DFT-PBE gives CrCuSeTe [P3m1] a DOS within ~0.2 eV of E_F of 0.231 states/eV per atom, a mean magnitude of the group velocity on the Fermi surface of 3.279 10⁵ m/s, a near-E_F spin polarization of 67.14 % and a maximum atom-resolved spin moment of 2.837 μB.
PET-MAD-S 1.6 (machine-learned potential) gives tantalum niobium tungsten carbide (Ta2NbWC4) [R3m] a lowest zone-centre optic mode frequency (negative when imaginary) of 65.12 cm⁻¹.
DFT-PBEsol predicts that scandium tantalum oxide (ScTaO4) [Cmmm] (remark: doubtful) has an electron effective mass m* of 0.82 m0.
PET-OMat-S (machine-learned potential) predicts that manganese oxide (MnO2) [I4_1/amd] (remark: not the ground state) has a relative total energy (Fd-3m phase taken as zero) of 72.44 meV per atom.
DFT-PBE gives lithium tantalum niobium oxide (Li2TaNbO6) [P4/m] an atomic volume of 11.6 A^3/atom.
PBE0@PBE gives Ga2SeS [P-6m2] a calculated electronic band gap of 2.54 eV.
PBE+D3(BJ) gives MoVS3Te [P3m1] (+2.4% equibiaxial strain in (0001), other strain components zero) (remark: doubtful: the average over energy may be far from the value at the Fermi level itself, and can even change the other way) a DOS within ~0.2 eV of E_F of 0.398 states/eV per atom and a near-E_F spin polarization of -59.93 %.
SevenNet-0 (machine-learned potential) gives CuPt-ordered Ga2PAs [R3m] an energy relative to the ordered P-4m2 structure of 4.125 meV per atom.
PBEsol+D3 predicts that In2Ga2Se3Te [P3m1] (remark: doubtful: it includes the strain energy of another functional's geometry) has a formation energy per atom of -0.42 eV/atom.
r2SCAN+rVV10 predicts that lanthanum niobium oxide (LaNbO4) [P-4m2] has a calculated electronic band gap of 1.72 eV. In experiments on LaNbO4 (monoclinic fergusonite, C2/c), the band gap is 4.35 eV (powder, UV-vis diffuse reflectance).
DFT-PBE gives a two-dimensional (2D) nanosheet of molybdenum sulfide (MoS2) (strained -1.2% along both in-plane axes) a conduction band minimum below the vacuum level of 4.05 eV.
SCAN predicts that lithium sulfide (LiS) [P-62m] has an atomic volume of 17.0 A^3/atom.
PET-MAD-S 1.6 (machine-learned potential) gives lead zinc selenide (PbZnSe2) [R-3m] a lowest zone-centre optic mode frequency (negative when imaginary) of -29.85 cm⁻¹.
DFT-PBEsol gives In3AsSb2 [Imm2] ((001)-plane biaxial strain: +0.75%) an atomic volume of 32.6 A^3/atom.
DFT-PBE gives molybdenum cobalt nickel phosphide (Mo2CoNiP2) [P-62m] ((0001)-plane biaxial strain: -0.5%) an atomic volume of 12.2 A^3/atom.
DFT-PBEsol gives manganese germanide (Mn3Ge) [P6_3/mmc] (remark: doubtful) a DOS within ~0.2 eV of E_F of 1.047 states/eV per atom and a near-E_F spin polarization of 35.58 %.
rSCAN gives HgZn7SeTe7 [Pm] (remark: doubtful: it includes the strain energy of another functional's geometry) a formation energy per atom of -0.53 eV/atom.
DFT-PBEsol predicts that Sc2AlN3 [P-3m1] (P3m1 order with 17% unlike pairs) has a crystal density of 4.308 g cm⁻³, an average nearest-neighbor distance ⟨d_NN⟩ of 2.160 Å, a lattice constant a of 3.069 Å and a c-axis length of 15.01 Å.
DFT (LDA) gives scandium indium gallium nitride (ScIn2GaN4) [Cm] (-1.5% equibiaxial strain in (001), other strain components zero) an electron effective mass m* of 0.16 m0.
DFT-PBE predicts that tantalum vanadium nitride (TaVN2) [Imm2] has an atomic volume of 9.9 A^3/atom.
SevenNet-0 (machine-learned potential) gives manganese cobalt nickel phosphide (Mn2CoNiP2) [P2_1/m] (sheared by +1.5% between the [001] and [010] axes) an E_strain of 0.497 meV per atom and a shearing stress of 0.938 GPa.
DFT-PBEsol gives iron cobalt boride (Fe3CoB4) [Pm] a net spin moment of 0.41 μB/atom.
DFT (LDA) predicts that the Ti-Ga compound TiGa3 [Pm-3m] (with the lattice vectors of ScGa3) has a DOS within ~0.2 eV of E_F of 0.639 states/eV per atom and a mean magnitude of the group velocity on the Fermi surface of 4.983 10⁵ m/s.
PET-OMat-S (machine-learned potential) gives SnSi5C6 [P3m1] (+2% uniaxial deformation along [0001]) an atomic volume of 11.6 A^3/atom.
DFT (LDA) gives WSSe [R3m] an atomic volume of 18.3 A^3/atom.
DFT-PBE predicts that the Ni-Cu compound NiCu [Cmmm] (P = 9 GPa) has an atomic volume of 10.8 A^3/atom.
PET-OMat-S (machine-learned potential) predicts that Rb3SbSe4 [I-42m] (remark: without LO-TO splitting) has a highest phonon wavenumber at q = 0 (without LO–TO splitting) of 239 cm⁻¹.
HSE06@PBE predicts that In4Se3S [P3m1] has a calculated electronic band gap of 1.16 eV.
DFT-PBEsol gives zirconium indium aluminum nitride (Zr4InAlN2) [P-6m2] (+2% equibiaxial strain in (0001), other strain components zero) an average nearest-neighbor distance ⟨d_NN⟩ of 2.472 Å, a distance from aluminum to the closest atom in its first coordination shell of 3.003 Å and a longest Al–X distance (X = first-shell neighbor) of 3.311 Å.
PBE0@PBE predicts that BaCaW2O8 [I-4] (at 10 GPa) has a calculated electronic band gap of 6.70 eV.
DFT-r2SCAN gives the Lu-Co-Ga compound LuCoGa5 [P4/mmm] (-3% uniaxial deformation along [001]) a calculated electronic band gap of 0.00 eV. Measurements on unstrained LuCoGa5 (P4/mmm) find a band gap of 0 eV (a metal, no gap).
MACE-MPA-0 (machine-learned potential) gives silver tantalum niobium oxide (Ag2TaNbO6) [R3] an atomic volume of 12.7 A^3/atom.